First-principles data

HSE06 predicts that BiRb₃O₄ [R3c, #161] has a calculated energy gap of 3.28 eV. r²SCAN gives K₄OBr₂ [I4/mmm, #139] a calculated energy gap of 1.41 eV. DD-r2SCANH with spin-orbit coupling predicts that ordered Mg₀.₇₅Zn₀.₂₅S [Pmn2₁, #31] has a calculated energy gap of 5.29 eV. HSE06 predicts that AsPO₅ [P2₁2₁2₁, #19] has a calculated energy gap of 4.54 eV. PBEsol predicts that W₃TiP₄ [Pm, #6] has a calculated energy gap of 0.00 eV. r2SCAN+D4 gives Mo₂Ta₂O₁₁ [R3̄m, #166] a calculated energy gap of 3.11 eV. r²SCAN predicts that Ba2Ca(BO3)2 [C2/m] has a calculated energy gap of 4.82 eV. r²SCAN predicts that ZnNiF6 [R-3] has a calculated energy gap of 1.89 eV. r²SCAN gives GaNiTb [Pnma, #62] (remark: 4f levels left out) a calculated energy gap of 0.00 eV. r2SCANh predicts that In₂Ba₂O₅ [Ima2, #46] has a calculated energy gap of 2.13 eV. When In2Ba2O5 (Ima2) is measured, the optical gap is 2.94 eV (at an unstated temperature, by diffuse reflectance spectroscopy, on a polycrystal). G0W0 with spin-orbit coupling gives RuMo2Se4 [P-1] a calculated energy gap of 0.98 eV. As measured, RuMo2Se4 (Chevrel phase, R-3) has a band gap of 1.3 eV. HSE06 gives cryolite (AlNa₃F₆) a calculated energy gap of 9.53 eV. r²SCAN predicts that Ta₃Ti [Amm2, #38] has a calculated energy gap of 0.00 eV. HSE06 gives Li2ZnSiSe4 [I-4] a calculated energy gap of 3.77 eV. HSE06 predicts that InScTe₃ [R3c, #161] has a calculated energy gap of 1.09 eV. HSE06 gives MgSn2O5 [Cc] a calculated energy gap of 3.72 eV. DD-r2SCANH gives NdAsO4 [I41/a] (remark: 4f levels left out) a calculated energy gap of 7.59 eV. DD-RSH-CAM with spin-orbit coupling predicts that GaSi₂O₆ [P1̄, #2] has a calculated energy gap of 9.02 eV. r²SCAN gives Ag₂BaSiS₄ [I222, #23] a calculated energy gap of 1.37 eV. As measured, Ag2BaSiS4 (I-42m) has a band gap of 2.2 eV (powder, diffuse reflectance). HSE06 gives GaBiTeO₆ [P3̄1c, #163] a calculated energy gap of 3.62 eV. Measurements on GaBiTeO6 (P312) find a band gap of 3.49 eV (298 K, UV-vis diffuse reflectance). HSE06 gives spinel In₅AgS₈ a calculated energy gap of 0.98 eV. As measured, In5AgS8 (alloy, Fd-3m) has a band gap of 1.79 eV (300 K, optical absorption edge). HSE06 predicts that BeCaO₂ [P2₁2₁2₁, #19] has a calculated energy gap of 7.14 eV. PBE0 predicts that BeLiBO₃ [P1̄, #2] has a calculated energy gap of 8.86 eV. r²SCAN gives Co₄ThPr [R3m, #160] (remark: 4f levels left out) a calculated energy gap of 0.00 eV.